Computed values

compound; space group; system; experiment; method; calculated band gap E_g [eV]
YMnAl3; #221; -; -; PBEsol; 0.00
Ca2Pt2In; #15; (010) slab, film 8.5 angstroms in thickness; -; HISS; 0.00
Heusler MgNi2In; -; -; -; HSE06; 0.00
ThP2S6; #84; (100) slab, film 13.9 angstroms in thickness; -; HSE06; 0.00
CdCN2 (cadmium cyanamide); #122; (110) slab, film 10.3 angstroms in thickness; -; HSE06; 3.49
Ca5Mg3C16; #69; -; -; mTASK; 3.37
Cu3AgAl4O8; #166; -; -; PBEsol+DMFT; 2.91
Ag2CdP2S6; #15; two-dimensional crystal, 1-layer; bulk Ag2CdP2S6 (C2/c): band gap = 2.49 eV (298 K, diffuse reflectance); HSE06+D3; 3.20